Crystal	Symmetry	System	Method	Remark	Result	observed
zinc-blende CdS	F-43m	-	GLLB-SC	-	mean electron effective mass 0.17 electron masses	CdS (P63mc): electron mass = 0.2 m_e (at Γ)
rhombohedral lead(II) zirconate	R3m	-	PBE	-	volume 15 Å³ per atom	PbZrO3 (Pbam): volume = 14.27 Å³/atom (100 K, diffraction)
fcc iridium	Fm$\bar{3}$m	-	PW91+SOC	-	density of states within about 0.2 eV of the Fermi level 0.967 states/eV per atom; mean Fermi velocity 7.027 10⁵ m/s; Drude plasma energy (mean over directions) 9.743 eV; resistivity times mean free path, ρλ (mean over directions) 3.941 10⁻¹⁶ Ω m²	Ir (Fm-3m): product of resistivity and mean free path = 3.8 10⁻¹⁶ Ω m² (film, 295 K, by Fuchs' model, Fuchs-Sondheimer fit of resistivity against thickness)
Ge$_{5}$C$_{3}$	P3m1	-	PET-OMat-S (machine-learned potential)	-	lowest optical phonon at the zone centre (negative if imaginary) 42.71 cm⁻¹	-
CaMnO3	I4/mcm	-	PBE	doubtful	hole mass (harmonic mean over directions) 2.687 m_e	-
InGa3Se3S	P3m1	+4.5% uniaxial strain along [1-100]	vdW-DF2	-	energy relative to the unstrained cell 9.611 meV/atom; uniaxial stress, positive in tension 2.292 GPa	-
ordered Mg$_{0.75}$Cd$_{0.25}$O	Pm$\bar{3}$m	-1% equibiaxial strain in (110)	WC	-	volume 11 Å³ per atom	-
ordered Mg$_{0.75}$Cd$_{0.25}$	Pm$\bar{3}$m	uniaxial [001] strain of +2.4%	PBEsol+SOC	-	density of states within about 0.2 eV of the Fermi level 0.417 states/eV per atom; mean Fermi velocity 10.25 10⁵ m/s	-
MnZn$_{6}$	Cmmm	-	AM05	-	net magnetic moment 0.4 μB per atom	-
VWN$_{2}$Se$_{2}$	P4/mmm	+3% equibiaxial strain in (001)	LDA	-	net magnetic moment 0.1 μB per atom	-
WMoCuAl$_{5}$	P4/mmm	-1.6% equibiaxial strain in (001)	LDA	-	energy relative to the unstrained cell 9.516 meV/atom; mean in-plane stress, positive in tension -7.005 GPa	-
ordered Hf$_{0.5}$Zr$_{0.5}$O$_{2}$	P$\bar{4}$m2	+1.6% equibiaxial strain in (001)	PBE	-	energy relative to the unstrained cell 9.838 meV/atom; mean in-plane stress, positive in tension 8.524 GPa	-
Ti3Co3Ge2Si	P-62m	-0.5% biaxial strain in the (0001) plane	LDA	-	net magnetic moment 0.0 μB per atom	-
Cs$_{2}$RbCrO$_{3}$	P2$_{1}$/c	-	r2SCAN	-	net magnetic moment 0.4 μB per atom	-
Ga$_{7}$N$_{3}$As$_{3}$Sb	R3m	-	PBE	-	volume 19 Å³ per atom	-
B2NP	C2/m	-	rVV10	-	volume 13 Å³ per atom	-